Q: What does optB88-vdW give for BNiW [Cmcm, no. 63]?
A: The average volume per atom is 11 Å³ per atom.

Task: estimate the r2SCAN meta-GGA result for AuCu4Sn [F-43m].
Answer: E_f 0.0 eV/atom

Q: What does r2SCAN meta-GGA give for KInC2O6 [R-3] (+1.6% biaxial strain in the (0001) plane)?
A: The a is 5.042 angstrom, the unit-cell edge length c is 18.11 angstrom, the D_calc is 3.422 g cm⁻³, the mean nearest-neighbour (NN) spacing is 1.519 angstrom, the shortest K nearest-neighbour distance is 2.731 angstrom and the longest K–neighbour distance in the first coordination sphere is 2.731 angstrom.

Task: estimate the AM05 result for Al2RhRu2Ti [Cmmm, no. 65].
Answer: density of states N(E) averaged over approximately E_F ± 0.2 eV 0.429 states/eV per atom

Task: estimate the HSE06 hybrid DFT result for ordered TiSi0.5Ge0.5O4 [I-4m2, no. 119] (constrained to the Sn2SiGeO8 lattice).
Answer: calculated band-gap energy 3.8 eV

Task: estimate the HSE06 hybrid DFT result for ordered Rb0.5K0.5CaSb [P4mm, no. 99].
Answer: average volume per atom 40 Å³ per atom

When PdZr2 (I4/mmm) is measured, the volume is 19.87 Å³/atom (diffraction).
Task: estimate the DFT (PBEsol) result for PdZr2 [I4/mcm, no. 140].
Answer: average volume per atom 20 Å³ per atom

Task: estimate the r2SCAN meta-GGA result for AlCu4Zn [C2/m, no. 12] (+0.75% (100) biaxial strain) (remark: doubtful: it relaxed to a cell whose proportions differ from the given one's by over 8%).
Answer: density of states N(E) averaged over approximately E_F ± 0.2 eV 0.252 states/eV per atom, E(ε) − E(0) 0.619 meV per atom and average in-plane stress (tensile positive) 1.178 GPa

Q: What does r2SCAN meta-GGA give for CuCdScS3 [Cm]?
A: The E_f is -1.2 eV/atom.

Q: What does HSE06+BSE give for Sc2GaAl3N6 [P3m1]?
A: The refractive index at λ = 589 nm from the Bethe–Salpeter equation is 2.680.

Q: What does HSE06 hybrid DFT give for Cd2HgZnSe4 [P3m1] (on the lattice of Cd2HgZnS4)?
A: The calculated band-gap energy is 1.4 eV.

Task: estimate the HSE06 hybrid DFT result for C2CoSc [Amm2, no. 38] (remark: without LO-TO splitting).
Answer: top zone-centre optical mode 1423 cm^-1

Q: What does SCAN+rVV10 give for ordered Mg0.75Cd0.25Te0.25S0.75 [R3m, no. 160]?
A: The average volume per atom is 25 Å³ per atom.

Task: estimate the DFT-LDA result for vanadium monohydride (VH) [Cccm, no. 66] (constrained to the TaH lattice).
Answer: density of states N(E) averaged over approximately E_F ± 0.2 eV 0.504 states/eV per atom and average electron speed at the Fermi level 3.136 10⁵ m/s

Q: What does r2SCAN meta-GGA give for ordered Ga0.25Al0.75Sb0.5As0.5 [Pmm2, no. 25]?
A: The E_f is -0.4 eV/atom.

Task: estimate the MS1 result for CGeLaSiW2 [P4mm, no. 99].
Answer: density of states N(E) averaged over approximately E_F ± 0.4 eV 0.418 states/eV per atom and energy relative to the composition-weighted average of LaW2Si2C and LaW2Ge2C in their P4/mmm forms -2.478 meV per atom